| Compound | Space group | Case | Theory | Remark | Result | expt. |
|---|---|---|---|---|---|---|
| PtCuZn4 | No. 12 | - | PET-OMAD-S (machine-learned potential) | - | bulk elastic modulus 133 GPa | - |
| Cr3Pb3STe5 | No. 8 | - | TASK | - | average DOS within approximately ±0.4 eV of the Fermi level 0.269 states/eV per atom; spin polarisation in the vicinity of the Fermi level 99.80 %; maximum site-projected spin moment 4.144 μB | - |
| Cr6AlP | Pm-3 | - | r2SCAN | - | Voigt-Reuss-Hill Poisson ratio ν_VRH 0.242; longitudinal wave velocity of the polycrystalline aggregate 8.232 km/s; polycrystalline shear wave velocity 4.802 km/s; ΘD (elastic) 705.9 K | - |
| ScHfAu4 | No. 12 | [001]–[010] shear strain: +3% | r2SCAN-L | - | average DOS within approximately ±0.2 eV of the Fermi level 0.228 states/eV per atom | - |
| Y4GeBiSe2 | No. 74 | - | PET-OMat-S (machine-learned potential) | - | cell volume per atom 26.6 Å³/atom | - |
| O | No. 136 | - | r2SCAN+D3(BJ) | - | strong-absorption edge at α = 10 × 10⁴ cm⁻¹ 6.559 eV; reflectance at 589 nm 2.885 %; real part of the complex refractive index at 589 nm 1.409; k (589 nm) 0.000; real part of the complex refractive index at 193 nm 1.910; k (193 nm) 0.081 | O2 (solid): refractive index = 1.25 (4 K) |
| MoRh8 | I4/mmm | -3% biaxial strain in the (001) plane, other dimensions held | r2SCAN | - | average nearest-neighbour interatomic distance 2.593 Å; shortest Mo–neighbor distance in the first coordination shell 2.604 Å; largest Mo–ligand distance in the first coordination shell 2.639 Å | - |
| PtNiCu2Al6 | P3m1 | +0.5% biaxial strain in the (0001) plane | EAM (force field) | - | strain energy 0.346 meV/atom; average in-plane normal stress (+ tensile, − compressive) 0.696 GPa | - |
| ordered Sn0.5Ge0.5Se | No. 6 | -0.75% uniaxial strain parallel to [010] | r2SCAN+rVV10 | - | cell parameter a 9.169 Å; length of lattice vector b 3.939 Å; c-axis lattice parameter 11.31 Å; ρ 5.680 g/cm^3; average nearest-neighbour interatomic distance 2.629 Å; shortest Se–neighbor distance in the first coordination shell 2.545 Å | - |
| C13H6Cl2N3O2 | P21/c | -1.5% biaxial strain in the (001) plane | rVV10 | - | cell volume per atom 11.6 Å³/atom | unstrained C13H6Cl2N3O2 (P21/c): volume = 12.42 Å³/atom (293 K, diffraction) |
| Ca4SbAsBr2 | I-4m2 | - | HSE06 | - | calculated Eg 2.07 eV | - |
| moganite (SiO2) | No. 15 | biaxially strained by -1.6% in the (010) plane | r2SCAN | doubtful | hole effective mass (harmonic mean over directions) 3.235 m₀ | - |
| TiAu3 | No. 59 | - | PBEsol | - | cell volume per atom 16.4 Å³/atom | - |
| RbCaSbCl6 | No. 149 | - | TASK | - | calculated Eg 4.67 eV | - |
| ordered In0.25Al0.75As0.5P0.5 | No. 6 | - | r2SCAN | - | cell volume per atom 22.9 Å³/atom | - |
| ordered Hf0.25Zr0.75Sb0.5P0.5 | No. 156 | -1.5% equibiaxial strain in (10-10), other strain components zero | r2SCAN | - | average nearest-neighbour interatomic distance 2.655 Å; shortest P–neighbor distance in the first coordination shell 2.554 Å; largest P–ligand distance in the first coordination shell 2.596 Å | - |